Calculated properties

crystal, symmetry, lab value, method, volume [Å³ per atom]
1T-vanadium diselenide, -, -, optB86b-vdW, 19.8
Pt₅Se₄, #14, volume 18.35 Å³/atom (diffraction), optB86b-vdW, 18.9
iron(II) bromide, #164, "volume 25.63 Å³/atom (293 K, diffraction)", r²SCAN, 26.5
FeTe2O5Br, P21/c, "volume 16.67 Å³/atom (291 K, diffraction)", r2SCAN+rVV10, 16.6
Li₃Al₂, #166, -, GGA-PBE, 16.1
molybdite (molybdenum trioxide), -, volume 12.69 Å³/atom (diffraction), GGA-PBEsol, 13.8
α-potassium bifluoride, #140, volume 13.68 Å³/atom (diffraction), revTPSS, 14.1
CeRh3, Pm-3m, volume 16.28 Å³/atom (diffraction), "PET-OMATPES (a learned potential that was trained on r2SCAN), at its own relaxed structure and not DFT's", 16.4
KTaO3, Pm-3m, "volume 12.69 Å³/atom (298 K, diffraction)", HSE06, 12.7
CsGdHgSe3, Cmcm, "volume 30.58 Å³/atom (153 K, diffraction)", GGA-PBEsol, 30.8
YAg2, I4/mmm, -, GGA-PBE, 21.7
Sc₃CrO₆, #148, -, revPBE+D3, 11.3
orthorhombic potassium perchlorate, -, "volume 14.80 Å³/atom (120 K, diffraction)", HSE06, 15.8
MgZn2-type ScFe₂, -, ScFe2 (Fd-3m): volume 14.53 Å³/atom (diffraction), vdW-DF2, 14.8
TiAu₂, #139, volume 16.74 Å³/atom (diffraction), optB88-vdW, 17.2
WCl6, R-3, volume 25.50 Å³/atom (diffraction), SCAN, 26.6
Cs2TeI6, Fm-3m, -, revPBE, 56.7
CsCuZrS₃, #63, -, r²SCAN, 24.1
L21 Ni₂ZrSn, -, volume 15.45 Å³/atom (diffraction), optB88-vdW, 15.7
LaRu4P12, Im-3, -, optB86b-vdW, 15.6
indium hydroxide, #148, -, RPBE, 9.9
L12 Mn3Ir, Pm-3m, -, B3LYP, 15.2
orthorhombic palladium disulfide, -, volume 18.99 Å³/atom (diffraction), r2SCAN0, 20.3
tetragonal barium peroxide, #139, volume 16.33 Å³/atom (diffraction), r2SCANh, 16.5